{"formula": "Ru2PtNi", "sg": "P4/mmm", "xc": "RPBE", "remark": "without LO-TO splitting", "highest Γ-point phonon frequency [1/cm]": 208}
{"formula": "SnSe2", "sg": "Fd-3m", "observed": "SnSe2 (P-3m1): band gap 1.0 eV", "xc": "r2SCAN", "calculated electronic band gap [eV]": 0.65}
{"formula": "cubic antiperovskite La3AlN", "xc": "PBEsol", "isotropic Poisson ratio (VRH)": 0.239, "aggregate compressional wave velocity VP [km/s]": 4.703, "vt (polycrystal) [km/s]": 2.755, "Debye temperature from elastic constants [K]": 309.3}
{"formula": "CaRuO2Se", "sg": "P4/mmm", "case": "at 10 GPa", "xc": "PBE", "lattice constant a [Å]": 3.853, "length of lattice vector c [Å]": 5.032, "ρ [g cm⁻³]": 5.603, "average distance from each atom to its closest neighbor [Å]": 2.204, "shortest Se–X distance (X in the first shell) [Å]": 2.516, "d_max from Se to its first coordination shell [Å]": 2.725}
{"formula": "Hf2TiN2O", "sg": "I4/mmm", "case": "at 8 GPa", "xc": "PBEsol", "ΔV/V0 [%]": -2.691}
{"formula": "Fe4PtNi3", "sg": "C2/m", "case": "biaxial ε∥ = +1%, (001) plane", "xc": "EAM (force field)", "average volume per atom [Å³/atom]": 11.5}
{"formula": "TiTa5Al2C4", "sg": "P3m1", "case": "-1.6% [11-20] uniaxial strain", "xc": "PBEsol", "calculated electronic band gap [eV]": 0.00}
{"formula": "Y2ScAlN4", "sg": "R3m", "xc": "PBEsol", "average volume per atom [Å³/atom]": 12.0}
{"formula": "InGa2As3", "sg": "I-4m2", "case": "biaxial ε∥ = +0.8%, (001) plane", "xc": "PBEsol", "lattice constant a [Å]": 4.131, "length of lattice vector c [Å]": 17.34, "ρ [g cm⁻³]": 5.374, "average distance from each atom to its closest neighbor [Å]": 2.499, "shortest As–X distance (X in the first shell) [Å]": 2.475, "d_max from As to its first coordination shell [Å]": 2.611}
{"formula": "Ti4S7Te", "sg": "R3m", "case": "in the Sn4S7Te lattice", "xc": "GLLB-SC", "calculated electronic band gap [eV]": 0.61}
{"formula": "PdFePt2Ni4", "sg": "Pmmm", "xc": "PET-OMat-S (machine-learned potential)", "bulk modulus B0 [GPa]": 175}
{"formula": "Cd2SbCl", "sg": "R3m", "xc": "PBE+D3(BJ)", "remark": "doubtful", "⟨vF⟩ [10⁵ m/s]": 3.593}
{"formula": "MgGeN2", "sg": "P3m1", "xc": "PET-OMat-S (machine-learned potential)", "polycrystalline shear modulus in the Voigt-Reuss-Hill approximation [GPa]": 70.91, "VRH Young's modulus [GPa]": 179.0, "single-crystal elastic constant C11 [GPa]": 227.9, "single-crystal elastic constant C12 [GPa]": 89.87, "single-crystal elastic constant C13 [GPa]": 52.28, "single-crystal elastic constant C33 [GPa]": 284.0}
{"formula": "PbSe", "sg": "F-43m", "observed": "PbSe (rocksalt, Fm-3m): smallest direct gap 0.29 eV (300 K)", "xc": "PBE0", "calculated minimum direct band gap [eV]": 2.364}
{"formula": "Si3Ge2Sn", "sg": "P3m1", "case": "biaxial ε∥ = +3.6%, (0001) plane", "xc": "PBEsol", "average volume per atom [Å³/atom]": 24.5}
{"formula": "V3B2", "sg": "P4/mbm", "case": "applied [001]–[100] shear of +3%", "observed": "unstrained V3B2 (P4/mbm): band gap 0 eV (metallic, no gap)", "xc": "PBEsol", "calculated electronic band gap [eV]": 0.00}
{"formula": "rhombohedral perovskite LaAlO3", "observed": "band gap 5.6 eV (single crystal, optical measurement)", "xc": "PBE0@PBE", "calculated electronic band gap [eV]": 6.65}
{"formula": "CoSBr", "sg": "Pmmn", "xc": "r2SCAN", "remark": "doubtful: the gap is so narrow that the bands may be crossed or inverted", "calculated minimum direct band gap [eV]": 0.164}
{"formula": "HfSeTe", "sg": "P-6m2", "case": "in the MoSeTe lattice", "xc": "LDA", "density of states within about 0.2 eV of the Fermi energy [states/eV per atom]": 0.674}
{"formula": "NbTaMo2", "sg": "Fm-3m", "xc": "PBE", "density of states within about 0.2 eV of the Fermi energy [states/eV per atom]": 0.586, "⟨vF⟩ [10⁵ m/s]": 8.068}
{"formula": "Fe2MnPtNi4", "sg": "Pmm2", "xc": "optB88-vdW", "remark": "not the ground state", "density of states within about 0.2 eV of the Fermi energy [states/eV per atom]": 0.963, "spin polarization near the Fermi level [%]": -32.56, "maximum atom-resolved spin moment [μB]": 3.054}
{"formula": "Hf2PtS5Se", "case": "ultrathin sheet, uniaxial strain of -1% in the sheet plane, transverse to the shortest primitive vector", "xc": "PBE", "remark": "doubtful", "electron affinity (EA) [eV]": 4.82}
{"formula": "WTi2VO8", "sg": "C222", "case": "+1.2% [010] uniaxial strain", "xc": "SevenNet-0 (machine-learned potential)", "remark": "doubtful: it relaxed to a cell whose proportions differ from the given one's by over 8%", "average volume per atom [Å³/atom]": 12.3}
{"formula": "PtAuAg2Zn4", "sg": "Pmmm", "xc": "PET-OMat-S (machine-learned potential)", "remark": "doubtful: it relaxed to a cell whose proportions differ from the given one's by over 8%", "average volume per atom [Å³/atom]": 15.8}
{"formula": "Y2PTe2S", "sg": "P-3m1", "case": "at 4 GPa", "xc": "PBE", "density of states within about 0.2 eV of the Fermi energy [states/eV per atom]": 0.829}
{"formula": "Li2PdO2", "sg": "Immm", "xc": "PBEsol", "remark": "without LO-TO splitting", "highest Γ-point phonon frequency [1/cm]": 616}
{"formula": "Y2ScAlO6", "sg": "P-6m2", "xc": "PBEsol", "calculated electronic band gap [eV]": 3.10}
{"formula": "Ba2TiSnO6", "sg": "Fm-3m", "case": "biaxial ε∥ = -2.4%, (001) plane", "xc": "GLLB-SC", "calculated minimum direct band gap [eV]": 5.540}
{"formula": "BaLaNi2S6", "sg": "Fm-3m", "xc": "PBEsol", "average volume per atom [Å³/atom]": 18.5}
{"formula": "KH2PO3S", "sg": "Cm", "case": "-0.5% biaxial strain in the (010) plane", "xc": "PBEsol", "d_max from P to its first coordination shell [Å]": 1.582, "out-of-plane strain normal to (010) [%]": 0.301}
{"formula": "Ge2PBr", "case": "ultrathin sheet, strained +1% along both in-plane axes", "xc": "PBEsol", "E_strained − E_unstrained [meV atom⁻¹]": 1.171, "avg. in-plane σ2D (tension > 0) [N/m]": 0.900}
{"formula": "PbCdSeTe", "sg": "R3m", "xc": "LDA", "calculated electronic band gap [eV]": 0.72}